DFT results

PET-MAD-S 1.6+D3(BJ) (machine-learned potential) predicts that cinnabar (HgS) has a volume of 24 Å³/atom. In experiments on HgS (P3221), the volume is 23.55 Å³/atom (diffraction).

PBE gives ordered Ta$_{1.5}$Nb$_{0.5}$TiC$_{3}$ [C2, #5] a volume of 11 Å³/atom.

PBE gives AlAg [C2/m, #12] (+0.5% biaxial strain parallel to (100)) a volume of 17 Å³/atom. As measured, unstrained AlAg (R-3m) has a volume of 17.18 Å³/atom (diffraction).

PBE+D3(BJ) gives Sr2TeCl2 [Ibam] a volume of 38 Å³/atom.

r²SCAN predicts that Hf3TiN4 [R-3m] (+2% biaxial strain in the (0001) plane) has a volume of 11 Å³/atom.

MACE-MPA-0 (machine-learned potential) predicts that EuO [R3m, #160] (remark: not the ground state) has a volume of 21 Å³/atom. In experiments on EuO (Fm-3m), the volume is 17.01 Å³/atom (diffraction).

r²SCAN gives Nb$_{2}$CN [P4/mmm, #123] a volume of 11 Å³/atom.

PBEsol+D3(BJ)-ATM predicts that AlCu [P$\bar{6}$m2, #187] (+2.4% biaxial strain parallel to (0001)) has a volume of 13 Å³/atom. Experimentally, unstrained AlCu (C2/m) has a volume of 14.03 Å³/atom (diffraction).

PBE gives MgCuPBr [P4/mmm, #123] a volume of 19 Å³/atom.

AM05 predicts that CuScSiO$_{4}$ [I2$_{1}$2$_{1}$2$_{1}$, #24] (P = 3 GPa) has a volume of 11 Å³/atom.

EAM (force field) gives hexagonal close-packed W a volume of 14 Å³/atom. As measured, W (Im-3m) has a volume of 15.85 Å³/atom (298 K, diffraction).

PET-OMat-S (machine-learned potential) predicts that Sr$_{3}$HfZr$_{2}$O$_{9}$ [P4/mmm, #123] (uniaxial strain ε = +1% along [001]) has a volume of 15 Å³/atom.